Simulation summary

SCAN+rVV10 run on MgY3O in Pm-3m (remark: doubtful) finished: density of states within about 0.2 eV of the Fermi energy = 0.470 states/eV per atom
SevenNet-l3i5 (machine-learned potential) run on SrNiAuCd in R3m, +4.5% (11-20) biaxial strain (remark: without LO-TO splitting) finished: maximum zone-center phonon frequency (no LO-TO splitting) = 180 1/cm
Stillinger-Weber (force field) run on Zn4S3Te in I-42m finished: bulk modulus K = 85 GPa
mBEEF run on Rb2PbCl6 in P-3m1 finished: enthalpy of formation = -1.52 eV/atom; vs observed: Rb2PbCl6 (Fm-3m): formation enthalpy = -1293 kJ/mol (single crystal, 298 K)
r²SCAN run on Zn4SO3 in P-43m finished: highest zone-center phonon frequency of the computed cell = 477.6 1/cm, formation energy referenced to the F-43m phases of ZnS and ZnO = 84.86 meV per atom
r²SCAN run on Ca2Cu4SeO3 in Cm finished: average distance from the O site to its 4 nearest neighbors = 2.191 Å
LDA run on Ag2HfBr6 in P-31m finished: enthalpy of formation = -1.16 eV/atom
PBEsol run on Zr2Cu2Ag2InAl in P-4m2, on the lattice of Zr2Pd2Ag2InAl finished: ρ(300 K) = 27.1 uOhm cm
HSE06 run on CrGa2 in P6/mmm (remark: without LO-TO splitting) finished: maximum zone-center phonon frequency (no LO-TO splitting) = 224 1/cm
r²SCAN-L run on CsTiO6Cl in P312, +1.2% (0001) biaxial strain finished: volume = 15.8 Å3/atom
revPBE0 run on gamma-TeO2 in P212121, -2.4% uniaxial strain along [100] finished: theoretical band-gap energy = 4.98 eV; vs observed: unstrained TeO2 (α, P41212): optical gap = 3.75 eV
HSE06 run on SrLa2TiO6 in C2/m finished: enthalpy of formation = -3.29 eV/atom
r²SCAN run on Zr3In3Al2 in P-62m finished: theoretical band-gap energy = 0.00 eV
MS-B86bl run on TiRu6Rh in Fm-3m finished: enthalpy of formation = -0.08 eV/atom
LDA run on LaRu2In2C in P4/mmm finished: density of states within about 0.2 eV of the Fermi energy = 0.557 states/eV per atom
RS-DDH run on BaBi2O4 in C2/m, +2.4% biaxial strain in the (100) plane finished: theoretical minimum direct energy gap = 4.245 eV
PET-OMat-S (machine-learned potential) run on SnO in P213 finished: volume = 18.8 Å3/atom; vs observed: SnO (P4/nmm): volume = 18.13 Å³/atom (296 K, diffraction)
r²SCAN run on GaZn2Ge in R3m finished: ρλ figure of merit for basal-plane transport = 9.640 10⁻¹⁶ Ω m², c-axis resistivity–mean free path product = 5.479 10⁻¹⁶ Ω m²
MACE-MPA-0 (machine-learned potential) run on WMo2Cr in F-43m, -1.5% (001) biaxial strain finished: total energy per atom referenced to zero strain = 12.71 meV per atom, average in-plane stress (σ_xx + σ_yy)/2 (tensile > 0) = -9.324 GPa
BEEF-vdW run on Ge2N2O in Cmc21, [010] axis strained uniaxially by +2% finished: volume = 14.4 Å3/atom; vs observed: unstrained Ge2N2O (Cmc21): volume = 13.68 Å³/atom (diffraction)
r²SCAN run on LuCu2 in Fd-3m finished: volume = 15.9 Å3/atom
PET-MAD-S 1.6+D3(BJ) (machine-learned potential) run on YNiSb in F-43m, -2.4% (001) biaxial strain finished: total energy per atom referenced to zero strain = 17.74 meV per atom, average in-plane stress (σ_xx + σ_yy)/2 (tensile > 0) = -6.047 GPa
HSE06 run on Mn3Co4Ge2 in P-3m1 finished: magnetic moment per atom = 1.93 Bohr magnetons per atom
SevenNet-l3i5 (machine-learned potential) run on Al3InAsBi3 in Pmm2 finished: volume = 32.8 Å3/atom
r²SCAN+rVV10+SOC run on BaMgTl2Cl6 in R-3 finished: volume = 29.8 Å3/atom
r²SCAN+D3(BJ)-ATM run on SrTiO3 in P21/m, [001] axis strained uniaxially by -3% finished: average electronic part of the relative permittivity = 3.386, directionally averaged long-wavelength refractive index = 1.840; vs observed: unstrained SrTiO3 (Pm-3m): electronic permittivity = 6.1 (refractive index squared), refractive index = 2.2907 (at 1400 nm)
r²SCAN+rVV10 run on ScAl3N4 in P3m1, -1% (0001) biaxial strain finished: total energy per atom referenced to zero strain = 2.743 meV per atom, average in-plane stress (σ_xx + σ_yy)/2 (tensile > 0) = -3.878 GPa
r²SCAN run on Lu2AsBi in R-3m, +2.4% (0001) biaxial strain (remark: without LO-TO splitting) finished: maximum zone-center phonon frequency (no LO-TO splitting) = 156 1/cm
PBEsol run on InCu2Bi in Pmmn finished: Debye temperature Θ_D from the average sound velocity = 222.2 K
r²SCAN+rVV10 run on Co5IrNi2Si4 in I-42m finished: density of states within about 0.4 eV of the Fermi energy = 0.905 states/eV per atom, formation energy referenced to the P-4m2 phases of Ir3NiSi2 and Co3NiSi2 = 6.820 meV per atom
PBEsol run on Cs4AuCuAs2 in C2/m, pressure: 6 GPa (remark: without LO-TO splitting) finished: maximum zone-center phonon frequency (no LO-TO splitting) = 298 1/cm
PBEsol+D3(BJ) run on BiNO2F6 in Cmmm (remark: doubtful: it relaxed to a cell whose proportions differ from the given one's by over 8%) finished: electron effective mass = 0.85 m₀